[r2SCAN+rVV10] tetragonal Ba₂IrO₄ (I4/mmm, No. 139): heat of formation = -2.2 eV per atom
[DFT-r2SCAN] Mg2IrAg (Fm-3m): heat of formation = -0.3 eV per atom
[DFT-PBE] tetragonal CsFe₂P₂ (I4/mmm, No. 139): highest magnetic moment on any atom = 0.33 μB, net magnetization = 0.00 T, abs((N_↑ − N_↓)/(N_↑ + N_↓)) at EF = 0.0 %, energy change from FM to the most stable non-FM ordering = -1 meV per magnetic atom
[DFT-HSE06] 4H-zinc sulfide (P6₃mc, No. 186): calculated smallest direct gap = 3.41 eV; vs experimental value: band gap 3.85 eV (4H)
[DFT-r2SCAN] cubic CaYNi₄ (F4̄3m, No. 216): calculated band gap Eg = 0.0 eV
[DFT-HSE06] orthorhombic CsCr₂F₆ (Imma, No. 74): mean atomic volume = 16 Å³ per atom
[DFT-HSE06] trigonal Sr₃Mg₂Cu₂P₄ (P3̄m1, No. 164): calculated smallest direct gap = 1.65 eV
[DFT-PBE] RbMnZrF7 (Cmcm): mean atomic volume = 16 Å³ per atom; vs experimental value: RbMnZrF7 (P21/m): volume 15.07 Å³/atom (293 K, diffraction)
[DFT-r2SCAN] CdSbO2F (Pnma): heat of formation = -1.6 eV per atom
[DFT-PBEsol] β-tin Ge (I41/amd): magnetization M = 0.0 μB/atom
[r2SCAN+rVV10] rhombohedral Na₂GeTeO₆ (R3, No. 146): calculated smallest direct gap = 3.97 eV
[r2SCAN+rVV10] CsCd2TlP2 (P4/nmm): mean atomic volume = 27 Å³ per atom
[r2SCAN+rVV10] tetragonal Ba₂MgCd₃Bi₄ (P4/nmm, No. 129): heat of formation = -0.6 eV per atom
[PBE+U] tetragonal Fe₂GeO₅ (I4₁/amd, No. 141): calculated smallest direct gap = 1.24 eV
[DFT-HSE06] tetragonal strontium hafnate: calculated band gap Eg = 5.7 eV; vs experimental value: SrHfO3 (cubic perovskite, Pm-3m): band gap 6.1 eV
[DFT-HSE06] orthorhombic Na₂CuN (Pnma, No. 62): heat of formation = 0.1 eV per atom